Calculated properties

Compound & Space group & Case & Method & Result & experiment \\
\hline
Ruddlesden–Popper Sr$_2$FeO$_3$F & - & +1% biaxial strain parallel to (001), zero out-of-plane strain & HSE06 & net magnetization 0.71 Bohr magnetons per atom & - \\
Lu$_2$ScAl$_9$ & P-3m1 & - & PET-MAD-S 1.6 (machine-learned potential) & min. optical phonon freq. at Γ (imag. as negative) 85.02 cm-1 & - \\
NiAg$_2$Cu$_4$ & I4mm & biaxially strained by -4.5% in the (001) plane & revTPSS & DOS within ~0.2 eV of E$_F$ 0.400 states/eV per atom & - \\
Sn$_2$CGe & P-4m2 & - & LDA & single-crystal elastic constant C33 139.5 GPa; single-crystal elastic constant C44 63.30 GPa; Hill-averaged Poisson ratio 0.255; empirical-model Hv 7.553 GPa; isotropic aggregate V$_P$ 4.844 km s⁻¹; isotropic aggregate V$_S$ 2.779 km s⁻¹ & - \\
AlTaO$_4$ & P-6m2 & - & PBE+D3(BJ) & enthalpy of formation -2.02 eV atom⁻¹ & - \\
Hf2Zr2TiN5 & R-3m & +1% biaxial strain in the (0001) plane, other dimensions held & SevenNet-l3i5 (machine-learned potential) & energy relative to the unstrained structure 4.110 meV/atom; average in-plane normal stress (+ tensile, − compressive) 5.594 GPa & - \\
MoSe$_2$ & - & sheet, in-plane ε$_{xx}$ = ε$_{yy}$ = -1% & HSE06@PBE & theoretical bandgap 2.02 eV & - \\
1144-type RbCaFe$_4$As$_4$ & P4/mmm & - & PBE & enthalpy of formation -0.41 eV atom⁻¹ & - \\
Au2Ni2In & P3m1 & - & PBEsol & mass per unit volume 13.46 g/cm^3; average distance from each atom to its closest neighbor 2.634 Å; a-axis lattice constant 2.865 Å; unit-cell parameter c 21.73 Å; mean distance d$_{avg}$ of the 12 nearest atoms from the Ni site 2.724 Å & - \\
Ge$_2$N$_2$O & Cmc2$_1$ & - & PBE & electron effective mass m* 0.31 m_0 & - \\
SiC & P6$_3$mc & biaxially strained by -0.5% in the (0001) plane & PBEsol & a-axis lattice constant 3.065 Å; unit-cell parameter c 40.35 Å; mass per unit volume 3.245 g/cm^3; average distance from each atom to its closest neighbor 1.879 Å; minimum first-shell distance around Si 1.878 Å; maximum distance from Si to its first-shell neighbors 1.894 Å & unstrained SiC (phase not stated): density 3.2 g/cm³ (fiber) \\
LaNbO4 & P-4m2 & - & PBE & theoretical direct band gap 2.092 eV & LaNbO4 (C2/c): optical gap 4.35 eV (from a fit that allows for excitons, at an unstated temperature, by diffuse reflectance, on a powder) \\
HfZrSn$_2$S$_8$ & C2/m & - & PBEsol & theoretical direct band gap 0.328 eV & - \\
Te$_3$O$_5$Se$_4$ & Amm2 & - & PBE & theoretical bandgap 0.00 eV & - \\
MgZn$_2$O$_3$ & P3m1 & +1.5% biaxial strain parallel to (0001), zero out-of-plane strain & PBE & min. optical phonon freq. at Γ (imag. as negative) 79.94 cm-1 & - \\
Na$_2$LaBiSb & P4/nmm & - & PBEsol & atomic volume 29.5 Å^3/atom & - \\